Calculated properties

formula	space group	case	functional	remark	result	measured
LiLaCaS₃	No. 12	-	r2SCAN+rVV10	-	formation energy -2.23 eV/atom	-
orthorhombic Cu2GeSe3	Imm2	+0.5% biaxial strain in the (010) plane	HSE12s	doubtful	calculated band gap 0.30 eV	unstrained Cu2GeSe3 (Imm2): band gap = 0.78 eV
Al5As2P3	R3m	-	DD-r2SCANH	-	calculated direct band gap 3.332 eV	-
Ca4SnAs7	Cm	-	HSE06	-	volume per atom 23.6 Å³/atom	-
HgCd₄Te₅	No. 44	-	r²SCAN	-	frequency of the lowest Γ-point optical mode (negative values denote imaginary frequencies) 21.95 cm⁻¹; Tr(κ_L)/3 at 300 K 1.751 W/(m K); direction-averaged lattice contribution to the thermal conductivity at 300 K with every element isotopically pure 1.760 W/(m K)	-
ZnLi₂SiS₄	No. 121	-	r²SCAN	-	volume per atom 19.1 Å³/atom	-
TaVPt6	Cmmm	+0.8% biaxial strain in the (001) plane	HSE12s	-	volume per atom 15.3 Å³/atom	-
Bi₂Sr₂O₂S₃	No. 12	-	TASK	-	directional harmonic mean hole mass ⟨1/m_h*⟩⁻¹ 0.591 m0	-
Nb₂TaC₂	No. 71	on the lattice of ZrNb2C2	r²SCAN	-	DOS within ~0.2 eV of E_F 0.451 states/eV per atom; ħω_p (directional average) 4.302 eV; product of resistivity and electron mean free path, averaged over directions 13.82 10⁻¹⁶ Ω m²	-
half-Heusler SnPdZr	-	+1% biaxial strain in the (111) plane	PET-MAD-S 1.6 (machine-learned potential)	-	volume per atom 21.6 Å³/atom	unstrained SnPdZr (F-43m): volume = 21.05 Å³/atom (diffraction)
SnLaSbO₆	No. 149	-	PBEsol	-	frequency of the lowest Γ-point optical mode (negative values denote imaginary frequencies) 123.7 cm⁻¹	-
Ca₄Sr₂TeSe₂S₃	No. 5	-	r2SCAN+D3(BJ)	doubtful: it includes the strain energy of another functional's geometry	formation energy -2.36 eV/atom	-
RbCuTe	P63/mmc	-	PBEsol	-	elastic stiffness c13 11.75 GPa; elastic stiffness c33 40.17 GPa; elastic stiffness c44 13.98 GPa; ν_H 0.251; longitudinal sound speed in the polycrystalline material 3.384 km/s; transverse elastic wave velocity in the polycrystal 1.950 km/s	-
GaMnSi	No. 139	+1% biaxial strain in the (001) plane	r²SCAN	-	a-axis length 2.970 Å; length of lattice vector c 18.21 Å; volumetric mass density 6.316 g/cm^3; average distance from each atom to its closest neighbor 2.410 Å; minimum first-shell distance around Si 2.353 Å; distance from Si to its farthest first-shell neighbor 2.970 Å	-
PdBaO₃	No. 186	-2.4% uniaxial strain along [11-20]	PET-OMat-S (machine-learned potential)	-	E_strain 2.749 meV/atom; uniaxial normal stress (compression negative) -2.392 GPa	-
CsH₂I	No. 59	-	PBEsol	-	volume per atom 29.7 Å³/atom	-
ZnBa₂SbO₆	No. 225	-	WC	-	DOS within ~0.2 eV of E_F 0.959 states/eV per atom	-
Ag₂RbKO₄	No. 38	at 10 GPa	PBEsol	-	frequency of the lowest Γ-point optical mode (negative values denote imaginary frequencies) -67.85 cm⁻¹	-
MgBaSbH	No. 156	-	r²SCAN	-	volume per atom 25.8 Å³/atom	-
ZnCdNa₂P₂	No. 187	-	PBEsol	-	K_0 40 GPa	-
InAlPSb	R3m	-3.6% biaxial strain in the (0001) plane, other dimensions held	r²SCAN	-	DOS within ~0.2 eV of E_F 0.087 states/eV per atom; E_strain 32.57 meV/atom; avg. in-plane stress (+ = tension) -5.617 GPa	-
AlGa₄P₂N₂Sb	No. 44	-	r²SCAN	-	calculated band gap 0.00 eV	-
TlGeP	No. 156	on the lattice of AlGeP	PET-MAD-S 1.6 (machine-learned potential)	without LO-TO splitting	top zone-centre optical mode 462 cm⁻¹	-
HgMgTe₂	No. 115	+1% biaxial strain in the (001) plane	r²SCAN	-	frequency of the lowest Γ-point optical mode (negative values denote imaginary frequencies) 32.16 cm⁻¹	-
AuPtAg₁₀	No. 69	+3% biaxial strain in the (100) plane, other dimensions held	MACE-MPA-0 (machine-learned potential)	without LO-TO splitting	top zone-centre optical mode 135 cm⁻¹	-
SnSrS₂	No. 8	-	PBEsol	without LO-TO splitting	top zone-centre optical mode 226 cm⁻¹	-
BaTa2O6	C2/m	-	MACE-MPA-0 (machine-learned potential)	-	formation energy -3.15 eV/atom	-
Zn₇MgSSe₇	No. 156	-	r2SCAN+rVV10	-	volume per atom 22.5 Å³/atom	-
ZrIr2Pt	Cmmm	-	SevenNet-0 (machine-learned potential)	-	volume per atom 16.1 Å³/atom	-
Ir₁₀VTa	No. 12	-	LDA	doubtful: it includes the strain energy of another functional's geometry	formation energy -0.36 eV/atom	-
In4S2Te3Se	P1	+1% biaxial strain in the (010) plane	r²SCAN	-	E_strain 0.698 meV/atom; avg. in-plane stress (+ = tension) 0.334 GPa	-
tetragonal zircon VBiO₄	-	-	mBJ	-	calculated band gap 3.17 eV	-